Computed values

crystal, space group, system, expt., method, result
Ti12In2TlSn, No. 187, -, -, DFT-PBEsol, volume per atom 17.5 A^3/atom
ordered GaAs0.5Sb0.5, No. 25, (100) in-plane biaxial strain of -2.4%, -, MACE-MPA-0 (machine-learned potential), volume per atom 25.8 A^3/atom
Ba2ZrTiO6, No. 225, at 7.5 gigapascals, -, DFT-PBE, εs 77.0
awaruite (Ni3Fe), -, -, volume 11.14 Å³/atom (diffraction), DFT-PBEsol, volume per atom 10.7 A^3/atom